DFT (r2SCAN) gives elpasolite F6InK2Na a calculated E_g^dir of 6.348 eV. DFT (r2SCAN) gives Al a density of states N(E) averaged over approximately E_F ± 0.2 eV of 0.367 states/eV per atom, a Fermi-surface average of v_F of 14.91 10⁵ m/s, a direction-averaged Drude plasma frequency of 12.35 eV and a mean ρ_0 × λ over crystal directions of 5.358 10⁻¹⁶ Ω m². In experiments on it, the plasma energy is 12.5 eV (Drude fit to optical data) and the product of resistivity and mean free path is 7.6 10⁻¹⁶ Ω m² (single crystal, by Fuchs' model, residual resistivity against thickness). DFT (PBEsol) predicts that LiPdGa2 (Fm-3m) (on the lattice of LiPdAl2) (remark: without LO-TO splitting) has an ω_max(Γ) of 368 1/cm. DFT (PBEsol) gives fluorite-type H2Nb (Fm-3m, #225) an a of 4.515 Å, a crystallographic density D_x of 6.850 g/cm^3, an average nearest-neighbour interatomic distance of 1.955 Å and an average distance between Nb and its 8 nearest neighbours of 1.955 Å. In the lab, it shows a = 4.55 Å (CaF2 type). DFT-LDA predicts that B3 AlP has a bulk modulus of 90 GPa. Experimentally, AlP (F-43m) has a bulk modulus of 95 GPa. BLYP gives hcp Y (at 1.5 GPa) a (ρλ)_ab of 12.86 10⁻¹⁶ Ω m² and a bulk resistivity × MFP, c direction of 5.655 10⁻¹⁶ Ω m². DFT (r2SCAN) predicts that delta-H2Ti has a density of states N(E) averaged over approximately E_F ± 0.2 eV of 0.542 states/eV per atom, a Fermi-surface average of v_F of 2.007 10⁵ m/s, a direction-averaged Drude plasma frequency of 3.001 eV and a mean ρ_0 × λ over crystal directions of 10.72 10⁻¹⁶ Ω m². DFT (r2SCAN) gives AlPtTi2 (P4/mmm, #123) a cell volume per atom of 15.8 Å^3/atom. DFT (PBEsol) gives ε-ZrH2 (I4/mmm) (at 4 GPa) a density of states N(E) averaged over approximately E_F ± 0.2 eV of 0.179 states/eV per atom, a Fermi-surface average of v_F of 4.781 10⁵ m/s, a direction-averaged Drude plasma frequency of 3.822 eV, an in-plane Drude plasma frequency of 3.770 eV, an intraband plasma frequency ω_p (E ∥ c) of 3.925 eV and a mean ρ_0 × λ over crystal directions of 19.41 10⁻¹⁶ Ω m². optB88-vdW gives rock-salt ZrN (Fm-3m) (at 2.5 GPa) a calculated bandgap energy of 0.00 eV. In the lab, ZrN (NaCl type, Fm-3m) at ambient pressure shows a band gap of 0 eV (a metal, no gap). DFT (PBEsol) gives stishovite (O2Si) (at 4 GPa) a cell volume per atom of 7.8 Å^3/atom. As measured, O2Si (P42/mnm) at ambient pressure has a volume of 7.76 Å³/atom (diffraction). SevenNet-l3i5+D3(BJ) (machine-learned potential) gives rutile O2Sn a cell volume per atom of 12.4 Å^3/atom. Experimentally, it has a volume of 11.92 Å³/atom (diffraction). DFT-LDA gives B2TiV (P4/mmm, #123) (on the lattice of TiVC2) a density of states N(E) averaged over approximately E_F ± 0.2 eV of 0.328 states/eV per atom and a Fermi-surface average of v_F of 6.504 10⁵ m/s. DFT (PBEsol) gives GeS2 (I-42d) (on the lattice of GeSe2) an average nearest-neighbour interatomic distance of 2.253 Å and an avg. NN distance at the S site (2 neighbors) of 2.253 Å. DFT (PBEsol) gives RhPtNiAl3 (P4mm) a ΔH_f of -0.89 eV atom⁻¹. DFT (PBEsol) gives InNaSe2 (R-3m, #166) an effective mass of electrons of 0.34 m₀.